Crystal, Symmetry, System, Method, Remark, Result, measured
reidite (ZrSiO4), I41/a, +2.4% biaxial strain in the (001) plane, PBEsol, -, lowest zone-centre optic mode frequency (negative when imaginary) 192.6 1/cm, -
Sr2GaSbO6, "I4/m, No. 87", -, r2SCAN+rVV10, doubtful: it includes the strain energy of another functional's geometry, formation energy per atom -2.60 eV atom⁻¹, -
Sc3As2S, "Immm, No. 71", pressurized to 10 GPa, PBEsol, without LO-TO splitting, highest Γ-point phonon frequency 346 1/cm, -
Y2Fe2CSi2, C2/m, at 4.5 GPa, PET-OMat-S (machine-learned potential), without LO-TO splitting, highest Γ-point phonon frequency 879 1/cm, -
Nb2TaMo, Pmmm, -, PET-OMAD-S (machine-learned potential), -, V/N 16.9 Å³/atom, -
Nb5MoSn2, P-4m2, -, r²SCAN, -, calculated band gap E_g 0.00 eV, -
NbRuRhCu, Pmmm, -, PBEsol, -, V/N 13.8 Å³/atom, -
calcium ferrite-type strontium indate, -, -1% biaxial strain parallel to (010), PBEsol, -, V/N 13.0 Å³/atom, unstrained SrIn2O4 (Pnma): volume = 13.10 Å³/atom (diffraction)
chalcopyrite copper aluminum disulfide, -, +1.5% biaxial strain parallel to (110), HSE06, -, V/N 19.0 Å³/atom, unstrained CuAlS2 (I-42d): volume = 18.38 Å³/atom (diffraction)
Zr3Ti3Sn2Si, P-62m, -, PET-OMAD-S (machine-learned potential), -, formation energy per atom -0.66 eV atom⁻¹, -
Ga3AlP4, P-43m, -, WC, -, calculated lowest direct band-gap energy E_dir 1.531 eV, -
Co2NiFe3, C2/m, -, PBEsol, -, net magnetic moment μ 1.96 μB per atom, -
Be3ZnSe3Te, "Pm, No. 6", -, r²SCAN, -, formation energy per atom -0.73 eV atom⁻¹, -
Zn6Ag2B, "Fm-3m, No. 225", -, rev-vdW-DF2, doubtful, average DOS within approximately ±0.2 eV of the Fermi level 0.363 states/eV per atom, -
Mg3ZnS2Te2, "C2, No. 5", -, MACE-MPA-0 (machine-learned potential), -, bulk modulus 45 GPa, -
NaAg4Br5, I4/mmm, -, GFN1-xTB (tight binding), -, V/N 24.9 Å³/atom, -
Al2C, "P6_3/mmc, No. 194", -, rev-vdW-DF2, without LO-TO splitting, highest Γ-point phonon frequency 655 1/cm, -
1T-HfS2, P-3m1, +4.5% shear strain between [1-100] and [11-20], HSE06+D3(BJ), -, calculated band gap E_g 1.75 eV, "unstrained HfS2 (P-3m1): band gap = 2.02 eV (300 K, transmittance and thermoreflectance)"
Y2LaSi6, "P6/mmm, No. 191", -, PET-OMat-S (machine-learned potential), -, V/N 20.0 Å³/atom, -
Ba2BN2Cl, "R-3m, No. 166", -, LDA, -, lowest zone-centre optic mode frequency (negative when imaginary) 46.84 1/cm, -
Ti3Si4C7, R3m, "+2% biaxial strain in the (10-10) plane, other dimensions held", PBEsol, -, lowest zone-centre optic mode frequency (negative when imaginary) 47.34 1/cm, -
ordered Sn0.125Ge0.75Si0.125, "I-4, No. 82", +1% biaxial strain parallel to (001), PBEsol, -, calculated band gap E_g 0.00 eV, -
MgRu2Ge2, "I4/mmm, No. 139", -, MACE-MPA-0 (machine-learned potential), -, formation energy per atom -0.22 eV atom⁻¹, -
KBaSrO6I, "R3, No. 146", -, PBEsol, -, V/N 18.1 Å³/atom, -
PdSe, P42/mmc, at 6 GPa, PET-OMat-S (machine-learned potential), -, V/N 20.7 Å³/atom, "PdSe (P42/mbc) at ambient pressure: volume = 19.50 Å³/atom (153 K, diffraction)"
MgHfN2, "R-3m, No. 166", -, PBEsol, -, bulk modulus 197 GPa, -
2H-molybdenum ditelluride, -, +2% biaxial strain parallel to (0001), DD-PBE0, -, calculated band gap E_g 0.82 eV, "unstrained MoTe2 (2H, P63/mmc): band gap = 1.0 eV"
Ca3Al4Cd2, "P-62m, No. 189", -, MACE-MPA-0 (machine-learned potential), -, bulk modulus 39 GPa, -
Hf4TiS6Se4, "P3m1, No. 156", -, r2SCAN+D3(BJ), -, V/N 22.9 Å³/atom, -
ordered Sn1.5Si1.5Pb, "P3m1, No. 156", same cell size and shape as Sn3Ge2Si3, r²SCAN, without LO-TO splitting, highest Γ-point phonon frequency 396 1/cm, -
SrAg2S2, "P-3m1, No. 164", -, PET-OMAD-S (machine-learned potential), -, "elastic stiffness constant C44 22.20 GPa; Poisson's ratio (Voigt–Reuss–Hill average) 0.328; speed of sound (longitudinal, polycrystalline) 4.090 km/s; transverse elastic wave velocity in the polycrystal 2.070 km/s; elastic-constant Debye temperature T_D 249.4 K", -
Sn4TiS4Se6, "P3m1, No. 156", +1.5% biaxial strain parallel to (0001), HSE06+D3(BJ), -, calculated band gap E_g 0.88 eV, -